Computed values

crystal, space group, method, formation energy per atom [eV/atom], expt.
Sr2CuFeO6, Fm-3m, r²SCAN+rVV10, -1.99, -
tetragonal lutetium orthophosphate, I41/a, DFT-PBE, -2.87, "LuPO4 (I41/amd): formation enthalpy = -1956 kJ/mol (powder, 298.15 K, oxide-melt solution calorimetry)"
FeO(OH), Imm2, DFT-r2SCAN, -1.32, "FeO(OH) (goethite (α), Pnma): formation enthalpy = -559.3 kJ/mol (298 K)"
hexagonal InIr, P63/mmc, DFT-PBE, 0.10, -
monoclinic FeLu3Na2K2O8, C2/m, r²SCAN+U, -2.73, -
RbBa2Nb3O10, Cmcm, DFT-r2SCAN, -3.05, -
rhombohedral TiBe2SrO5, R3m, DFT-r2SCAN, -3.11, -
Ca2MnRuGe2, P-4m2, DFT-r2SCAN, -0.55, -
UMo4Ir15, R-3m, DFT-r2SCAN, -0.39, -
tetragonal FeMn2H5, I4mm, DFT-r2SCAN, -0.02, -
Ag2InGaTe4, I-4, r²SCAN+rVV10, -0.31, -
rhombohedral Ti4Li3F18, R-3, DFT-r2SCAN, -3.52, -
Ba3UN4, Fmm2, r²SCAN+rVV10, -1.16, -
α-NaMnO2, C2/m, r²SCANh, -2.08, -
Ca5CdSn3, Cmcm, DFT-r2SCAN, -0.54, -
tetragonal Yb5As2Te, I4/mcm, DFT-PBE, -1.05, -
RuPd2, P-3m1, DFT-PBE, 0.04, -
LiGd6ZnAl2, Cmm2, DFT-PBE, -0.20, -
tetragonal VLiN2, I-42d, DFT-r2SCAN, -1.00, -
KB2PO6, P21, DFT-r2SCAN, -2.51, -
antiperovskite PdCo3N, -, DFT-PBE, 0.01, -
orthorhombic VNaCs2S4, Fddd, DFT-PBE, -1.17, -
cubic BeIr, P213, DFT-PBE, -0.40, -
orthorhombic GaCe2B9, Cmmm, DFT-r2SCAN, -0.60, -
monoclinic MgLuTlS3, P21/m, r²SCAN+rVV10, -1.65, -
hexagonal Al9Fe2Sr, P6/mmm, DFT-r2SCAN, -0.25, -
Li2MgF4, R3m, DFT-r2SCAN, -3.40, -
hexagonal Ta3ScS6, P6322, DFT-r2SCAN, -1.55, -
monoclinic SnPb2F6, Cm, DFT-r2SCAN, -2.47, -
trigonal Ni3AgO2F6, P-3m1, DFT-r2SCAN, -1.61, -
cubic calcium boride, Pm-3m, DFT-r2SCAN, -0.48, "formation enthalpy = -28.6 kcal/mol, or -0.177 eV/atom (298 K)"
orthorhombic Fe2BiKO5, Pbcn, r²SCAN+rVV10, -1.68, -